{"compound": "Ti2V2GaS8 (titanium vanadium gallium sulfide)", "space_group": "Imm2, No. 44", "system": "(110) face, 4.8-Å-thick slab", "method": "PBEsol", "total magnetic moment per atom [μB per atom]": 0.05}
{"compound": "AlP (aluminum phosphide)", "space_group": "P42/mnm, No. 136", "system": "(001) face, 15.6-Å-thick slab", "method": "HSE06", "calculated electronic band gap [eV]": 2.48, "measured": "bulk AlP (F-43m): band gap 2.5 eV (4 K, excitonic edge of the indirect gap)"}
{"compound": "Rh4CoAl5", "space_group": "P4/mmm", "method": "MS-PBEl", "calculated electronic band gap [eV]": 0.00}
{"compound": "F3 N2 O1 Sr6", "space_group": "C2/m, No. 12", "system": "neutral N self-interstitial, cell size N_atoms = 36", "method": "PBEsol", "N(E) within ~0.4 eV of EF [states/eV per atom]": 0.007}